TaNbO$_5$ (space group Cmcm, No. 63), at 4 GPa
functional: HSE06@PBE
theoretical VBM–CBM gap: 3.4 eV

ordered Sn$_{0.75}$Si$_{0.25}$O$_2$ (space group Cmmm, No. 65), at 5 GPa
functional: DFT (PBE)
hole eff. mass (directional harmonic avg.): 1.541 m_e

Ba2ZrTiO6 (space group Amm2)
functional: rigid-ion Morse (force field)
remark: doubtful
volume: 14 Å^3/atom

ordered InP$_{0.5}$As$_{0.5}$ (space group P-4m2, No. 115), biaxial ε$_∥$ = +2.25%, (001) plane
functional: GFN1-xTB (tight binding)
lowest q = 0 optical phonon frequency ν$_{opt}$ (minus sign if imaginary): 38.00 cm-1

ordered Ge$_{0.25}$Si$_{0.75}$ (space group C2, No. 5), biaxial ε$_∥$ = -1.5%, (001) plane
functional: DFT (PBEsol)
strain energy E$_s$: 5.069 meV/atom
average in-plane stress (tensile positive): -2.458 GPa

gallium(III) antimonide (GaSb), +3% axial strain in the [001] direction
functional: DFT (PBE)
volume: 30 Å^3/atom

wurtzite cadmium(II) selenide
functional: r2SCAN meta-GGA
c$_{33}$: 81.49 GPa
c$_{44}$: 12.85 GPa
ν$_H$: 0.368
longitudinal sound velocity v$_l$ (polycrystalline): 3.597 km/s
aggregate shear-wave velocity V$_S$: 1.643 km/s
θ$_D$ from the mean sound velocity: 179.8 K
measured: C33 84.3 GPa, C44 13.15 GPa (single crystal, 298 K), Poisson's ratio 0.37, longitudinal speed of sound 3.86 km/s (single crystal, 300 K, piezoelectrically active mode), transverse speed of sound 1540 m/s (hexagonal, class 6mm, piezoelectrically stiffened shear mode v4D), Debye temperature 181.7 K (at 0 K)

indium(II) selenide (InSe), freestanding sheet, biaxial in-plane strain ε = +2%
functional: DFT (PBEsol)
theoretical VBM–CBM gap: 1.7 eV

InAl$_2$P$_3$ (space group P3m1, No. 156), -1% axial strain in the [1-100] direction
functional: GW (G0W0 from PBE)
theoretical VBM–CBM gap: 1.8 eV

Zn$_2$GaAl$_3$O$_8$ (space group Cm, No. 8)
functional: DFT-LDA
electron band mass: 0.30 m_e

hexagonal close-packed elemental rubidium
functional: DFT (PBE)
volume: 91 Å^3/atom
measured: Rb (Im-3m): volume 88.23 Å³/atom (77 K, diffraction)

ordered In$_{0.75}$Ga$_{0.25}$Se (space group P3m1, No. 156), +1% axial strain in the [1-100] direction
functional: PBEsol+D3(BJ)
theoretical minimum direct energy gap: 0.199 eV